DFT results

## ZrTiMn4 [P-3m1]
r2SCAN meta-GGA results
DOS near E_F (about ±0.4 eV): 1.248 states/eV per atom

## CaMg₁₄Zr [#123], neutral Mg vacancy defect (site 2 of 5), supercell of 32 atoms
GGA-PBEsol results
DOS near E_F (about ±0.4 eV): 0.612 states/eV per atom

## Ba₂CoPtO₆ [#225], Zn dopant on a Co site, 1/4 substitution
r2SCAN+rVV10 results
remark: not the ground state
DOS near E_F (about ±0.4 eV): 0.432 states/eV per atom
spin polarisation near the Fermi level: -80.72 %
total magnetization of the cell: 17 Bohr magnetons
highest spin moment of any atom: 2.950 Bohr magnetons

## LaAuCu₄ [#216], neutral Au antisite on the Cu site, supercell of 24 atoms
WC results
DOS near E_F (about ±0.4 eV): 0.439 states/eV per atom

## V₂FePt₆ [#189]
MS-B86bl results
remark: not the ground state
DOS near E_F (about ±0.4 eV): 0.751 states/eV per atom
spin polarisation near the Fermi level: -4.68 %
highest spin moment of any atom: 3.047 Bohr magnetons

## TiPt8 [I4/mmm], Ge substituting for Pt (next to 11 Pt and 1 Ti), 4.17% Ge
r2SCAN+SOC results
DOS near E_F (about ±0.4 eV): 0.711 states/eV per atom

## V₂FeS₄ [#6]
GGA-PBEsol results
DOS near E_F (about ±0.4 eV): 0.583 states/eV per atom
energy of mixing ΔE_mix (reference states: V₃S₄ and Fe₃S₄, both in space group P63/m): -11.95 meV/atom

## ScZr3Pd12 [P4/mmm], In substituting for Pd (site 4 of 5), 1 in 24
GGA-PBEsol results
DOS near E_F (about ±0.4 eV): 0.442 states/eV per atom

## NiAl₁₂ [#204], neutral Ni vacancy defect, supercell of 52 atoms
DFT-LDA results
DOS near E_F (about ±0.4 eV): 0.393 states/eV per atom

## Sr₃Cu₂AgZn₃ [#190]
HSE06 hybrid DFT results
DOS near E_F (about ±0.4 eV): 0.498 states/eV per atom

## Co3Se4 [I41/amd]
HSE06 hybrid DFT results
remark: doubtful: the cells may be in different spin or electronic states, so their differences needn't come from the stated change
DOS near E_F (about ±0.4 eV): 0.574 states/eV per atom

## γ′-tetracobalt nitride
optB86b-vdW results
DOS near E_F (about ±0.4 eV): 1.253 states/eV per atom
spin polarisation near the Fermi level: -68.44 %
highest spin moment of any atom: 1.882 Bohr magnetons
measured: Co4N (Pm-3m): ordered moment = 1.48 μB (film, for Co, 300 K, XMCD)

## Ti₃Ta₃V₂C₄ [#156], Hf dopant on a Ta site (site 2 of 3), 1/12 substitution
GGA-PBEsol results
DOS near E_F (about ±0.4 eV): 0.707 states/eV per atom
spin polarisation near the Fermi level: 11.35 %
highest spin moment of any atom: 1.283 Bohr magnetons

## Hf₃CoSi₃ [#12], Sb dopant on a Si site (next to 3 Co, 5 Hf and 1 Si), 16.7% Sb-doped
GGA-PBEsol results
remark: doubtful: the average over energy may be far from the value at the Fermi level itself, and can even change the other way
DOS near E_F (about ±0.4 eV): 0.485 states/eV per atom

## Ti₁₃Mo₁₃Si₂C₂₄ [#1], mid pair
HSE06 hybrid DFT results
DOS near E_F (about ±0.4 eV): 0.073 states/eV per atom

## Mg₅Sc₃ [#65], Lu dopant on a Sc site (14-fold site), 1/12 substitution
GGA-PBEsol results
DOS near E_F (about ±0.4 eV): 0.877 states/eV per atom

## La₅Ru₂Au [#69], Ni dopant on a Ru site, 1/8 substitution
r2SCAN+rVV10 results
DOS near E_F (about ±0.4 eV): 0.921 states/eV per atom

## NbPt₉Zn₂ [#123], neutral Pt vacancy defect (site 2 of 4), supercell of 24 atoms
GGA-PBEsol results
DOS near E_F (about ±0.4 eV): 0.636 states/eV per atom

## Sr₃YZn₄ [#123], neutral Zn vacancy defect (8-fold site), supercell of 32 atoms
GGA-PBEsol results
DOS near E_F (about ±0.4 eV): 0.707 states/eV per atom

## Hf₄ZrC₄N [#160], Sn dopant on a Zr site, 1/4 substitution
r2SCAN+SOC results
DOS near E_F (about ±0.4 eV): 0.147 states/eV per atom

## La₂MnZnN [#123]
SOGGA11 results
DOS near E_F (about ±0.4 eV): 0.755 states/eV per atom
highest spin moment of any atom: 2.714 Bohr magnetons

## Zr₂Ga [#194], neutral Ga vacancy defect, supercell of 36 atoms
GGA-PBEsol results
DOS near E_F (about ±0.4 eV): 1.005 states/eV per atom

## BaPdSbO₆ [#149], neutral O vacancy defect, supercell of 27 atoms
BLYP results
DOS near E_F (about ±0.4 eV): 0.553 states/eV per atom

## Nb6WAl [Pm-3], Ga substituting for Al, 1 in 4
DFT-LDA results
DOS near E_F (about ±0.4 eV): 0.834 states/eV per atom

## KCu₄S₃ [#123]
GGA-PBEsol results
DOS near E_F (about ±0.4 eV): 0.488 states/eV per atom

## ordered Mo₀.₅W₀.₅Ir₂Al [#123]
GGA-PBEsol results
DOS near E_F (about ±0.4 eV): 0.344 states/eV per atom

## Ni₅Si₃ [#193]
optB88-vdW results
DOS near E_F (about ±0.4 eV): 0.368 states/eV per atom

## Zn3Al [I4/mmm], Ge substituting for Al, 1 in 8
DFT-LDA results
DOS near E_F (about ±0.4 eV): 0.317 states/eV per atom

## Pd12In3Sb [P4/mmm], neutral Pd vacancy (site 1 of 5), 32-atom cell
GGA-PBEsol results
DOS near E_F (about ±0.4 eV): 0.626 states/eV per atom

## Ti₃Rh₂Pt₂ [#12], Fe dopant on a Pt site, 1/8 substitution
HISS results
DOS near E_F (about ±0.4 eV): 0.385 states/eV per atom

## ordered Hf₀.₅Ti₀.₅Br₃ [#162], neutral Br vacancy defect, supercell of 24 atoms
r2SCAN+D3(BJ) results
DOS near E_F (about ±0.4 eV): 0.307 states/eV per atom
total magnetization of the cell: 2.998 Bohr magnetons
highest spin moment of any atom: 1.268 Bohr magnetons

## Au₂PdSn [#119], Cd dopant on a Pd site, 1/8 substitution
r2SCAN+SOC results
remark: doubtful
DOS near E_F (about ±0.4 eV): 0.390 states/eV per atom